Simulation summary

At the MACE-MPA-0 (machine-learned potential) level, gold aluminum telluride (AuAlTe2) (I-42d) shows a Hill-averaged shear modulus GH of 14.91 GPa, a Hill-averaged Young's modulus of 40.47 GPa, an elastic stiffness constant C11 of 59.14 GPa, an elastic stiffness constant C12 of 39.60 GPa, an elastic stiffness constant C13 of 41.64 GPa and an elastic stiffness constant C33 of 60.85 GPa.
According to r2SCAN meta-GGA, PtPdPb (C2/m) has a near-Fermi-level density of states (DOS, window half-width ≈ 0.2 eV) of 0.361 states/eV per atom.
At the rVV10 level, manganese(II) metasilicate (MnSiO3) (Pmma) (remark: not the ground state) shows a V/N of 12.2 Å³/atom. In experiments on MnSiO3 (P-1), the volume is 11.50 Å³/atom (diffraction).
At the r2SCAN meta-GGA level, thallium palladium mercury fluoride (Tl2PdHgF6) (C2/m) shows a mass density of 7.864 g/cm3, a mean nearest-neighbour (NN) spacing of 2.159 Å, a lattice parameter along the a axis of 12.02 Å, a ∠(a, c) of the conventional cell of 103.1 degrees and an average distance from the F site to the atoms in its nearest-neighbour shell of 2.005 Å.
At the PET-OMat-S (machine-learned potential) level, Cu2Ga2Se3S (C2) shows a Hill-averaged shear modulus GH of 29.22 GPa, a Hill-averaged Young's modulus of 75.98 GPa, a maximum zone-centre phonon frequency ω_max of the modelled cell of 304.0 cm^-1, an E_mix (ref. CuGaSe2 and CuGaS2, both I-42d) of 3.796 meV per atom, a Hill-averaged Poisson ratio of 0.300 and a polycrystalline longitudinal sound velocity of 4.466 km/s.
According to DFT-LDA, intermetallic CoNiZn2 (P4/mmm) has a lowest zone-center optical phonon frequency (negative if imaginary) of 82.85 cm^-1.
At the DFT-LDA level, Si2GeSn (Cm) (-1.5% uniaxial deformation along [010], cell otherwise fixed) shows a calculated band-gap energy of 0.00 eV.
According to r2SCAN meta-GGA, Cs2LiAlCl6 (Fm-3m) (+2.25% biaxial strain in the (111) plane) (remark: without LO-TO splitting) has a highest Γ-point phonon frequency of 323 cm^-1.
At the HSE06 hybrid DFT level, intermetallic TiAu2Zn (Fm-3m) shows a near-Fermi-level density of states (DOS, window half-width ≈ 0.2 eV) of 0.404 states/eV per atom and a ⟨vF⟩ of 6.446 10⁵ m/s.
At the r2SCAN meta-GGA level, Rb2MgI3Cl (Immm) shows an ε∞ (isotropic average) of 3.032 and a mean long-wavelength refractive index of 1.741.
At the DFT-LDA level, Y6N3S2O (C2/m) (on the lattice of Sc6N3S2O) shows a near-Fermi-level density of states (DOS, window half-width ≈ 0.4 eV) of 0.223 states/eV per atom.
According to rVV10, VO2At (Cmcm) has a lowest zone-center optical phonon frequency (negative if imaginary) of 19.11 cm^-1.